DFT results

KNaSbF7 (space group P3) by r2SCAN+rVV10 → ρ_calc 2.99 g/cm^3, formation energy ΔEcp relative to the most competing phases 138 meV atom⁻¹, cohesive energy per atom 3.82 eV per atom
TiRuSn (space group F-43m) by PBE → enthalpy of formation -0.20 eV per atom
Sc2ReOs3 (space group P63/mmc, No. 194) by linear response in PBEsol → dimensionless e-ph coupling constant 1.09
InBr3 (space group R-3c) by r2SCAN+rVV10 → magnetic moment 0.00 μ_B/atom
K3Na2ThP3 (space group C2/m, No. 12), temperature: 300 by Boltzmann equation in PET-MAD, on a structure that the potential relaxed and DFT didn't → relative weight of the Wigner coherence term in κ_lat at room temperature (BTE with an ML interatomic potential) 33 %, τ_4ph⁻¹/τ_tot⁻¹ for heat-carrying phonons at room temperature (machine-learned potential, Boltzmann equation) 16 %, MLIP-BTE mean free path Λ50 at 50% thermal conductivity accumulation at room temperature 6.7 nm
Gd2Mo2C3 (space group C2/m, No. 12) by r²SCAN → max. atomic moment 6.96 μB, magnetisation μ0M 0.00 T, absolute DOS spin polarization at EF 0.0 %, energetic preference for ferromagnetism over the lowest-lying alternative ordering -4 meV per magnetic atom
V2Re2FeSi (space group Cmmm, No. 65) by r²SCAN → computed bandgap 0.00 eV
I-type YbIr2Si2 by r²SCAN (remark: the magnetic order is undecided) → magnetic moment 0.05 μ_B/atom
stannite Cu2HgGeS4 by r2SCAN+rVV10 → mh* along the heaviest direction 0.79 m₀, energy separation to the next band at the valence band maximum 0.05 eV, smallest vertical gap to the next band up among states near the conduction band edge 1.87 eV, closest approach in energy of the top valence band to the next lower band around the VBM 0.00 eV, mean effective mass m* of the heavier charge carrier 0.79 m₀
LiYSe2 (space group R-3m, No. 166) by r2SCAN+rVV10 → ε(0) 17.4
WO3 (space group Fd-3m, No. 227) by r²SCAN → ρ_calc 5.73 g/cm^3, formation energy ΔEcp relative to the most competing phases 50 meV atom⁻¹, cohesive energy per atom 6.39 eV per atom [experiment: WO3 (P21/c): density 7.16 g/cm³ (specific gravity), cohesive energy 2439.8 kJ/mol, or 6.3217 eV per atom (standard enthalpy of atomisation at 298 K)]
half-Heusler TiIrSn by r²SCAN → solar absorptance αs (flat surface) 52 %, localized surface plasmon resonance quality factor −ε1/ε2 at 633 nm 0.00, reflectance at 633 nm 56 %, visible light transmission (VLT) at 10 nm film thickness 15 %, reflectivity difference ΔR between polarisations at λ = 633 nm 0 points, ⟨ε2^inter⟩ (λ = 800–2500 nm) 9.6
BaMnSbF (space group P4/nmm) by r2SCAN+rVV10 → energy separation to the next band at the valence band maximum 0.00 eV, smallest vertical gap to the next band up among states near the conduction band edge 0.00 eV, closest approach in energy of the top valence band to the next lower band around the VBM 0.00 eV, energy separation between the CBM and the opposite-spin conduction band edge 0.00 eV, magnitude of the exchange splitting of the valence band edge 0.00 eV
K5Sb2I (space group I4/mcm, No. 140) by r²SCAN → magnetic moment 0.00 μ_B/atom
MgCl2 (space group P42/mnm, No. 136), temperature: 300 by Boltzmann equation in PET-MAD (on a structure that the potential relaxed and DFT didn't) → directionally averaged lattice contribution to the thermal conductivity at room temperature (MLFF + BTE) 3.81 W/mK
ThRuBN (space group P4/nmm) by PBEsol, Reuss's bound at 300 K → PBEsol Reuss bulk modulus KR at room temperature 218 GPa
IrBeB (space group P4/nmm) by r2SCAN+rVV10 → magnetic moment 0.00 μ_B/atom
CsNbB2O6 (space group Pmn21) by r2SCAN+rVV10 (remark: without LO-TO splitting) → highest phonon wavenumber at q = 0 (without LO–TO splitting) 1526 1/cm
BaAuSb (space group P63/mmc) by r²SCAN → localized surface plasmon resonance quality factor −ε1/ε2 at 633 nm 0.00, reflectance at 633 nm 51 %, visible light transmission (VLT) at 10 nm film thickness 24 %, reflectivity difference ΔR between polarisations at λ = 633 nm 8 points, ⟨ε2^inter⟩ (λ = 800–2500 nm) 8.7, volume-normalized absorption cross-section of a small spherical particle in water, averaged over λ = 700–1350 nm 2.2 μm² per μm³
Zr3CS2 (space group R-3m) by PBEsol → magnetic moment 0.00 μ_B/atom
PdPtCuGa (space group P4/nmm, No. 129) by r²SCAN → ρph(300 K) along the best-conducting direction (r2SCAN) 5.95 μΩ cm, resistivity anisotropy ρ_max/ρ_min (r2SCAN) 1.38, electrical resistivity due to phonon scattering at 77 K, calculated with Ziman's formula and the r2SCAN functional 1.41 μΩ cm, temperature coefficient of resistivity (TCR) due to electron-phonon scattering at room temperature, calculated with r2SCAN 0.349 % per K, electron transport lifetime τtr at room temperature (Drude model, r2SCAN) 19.0 fs, unscreened plasma frequency ωp from the r²SCAN functional 5.95 eV
Na4LiMg2AlF12 (space group R3, No. 146) by r²SCAN → magnetic moment 0.00 μ_B/atom
MgAs (space group F-43m, No. 216) by r2SCAN+rVV10 (remark: the magnetic order is undecided) → magnetic moment 0.20 μ_B/atom
SnGeF4 (space group P21, No. 4) by r2SCAN+rVV10 → computed bandgap 4.01 eV
TiTaAl6 (space group P4/mmm) by r²SCAN → electrical resistivity at 300 K 16.0 μΩ cm
Pb2CuIn3S7 (space group Cm, No. 8) by HSE06 → computed minimum direct energy gap 1.79 eV
LiCa2IrN2 (space group Pmmm, No. 47) by r²SCAN → mean atomic volume 16.4 Å³ per atom
ZrBeC (space group P-6m2, No. 187) by r²SCAN → mean atomic volume 10.4 Å³ per atom
KBrF4 (space group I4/mcm, No. 140) by r²SCAN → mean atomic volume 17.5 Å³ per atom [experiment: volume 17.61 Å³/atom (diffraction)]
Ga3Sb2HTe (space group Cmc21, No. 36) by r2SCAN+D4 → mean atomic volume 26.9 Å³ per atom
YCd3 (space group Cmcm, No. 63) by r²SCAN → enthalpy of formation -0.33 eV per atom
Sr2LuIn3O8 (space group Pmn21, No. 31) by G0W0 with the Wannier-Mott model (from r2SCAN) → lowest direct excitonic transition energy from G₀W₀ and the Bethe–Salpeter equation 4.27 eV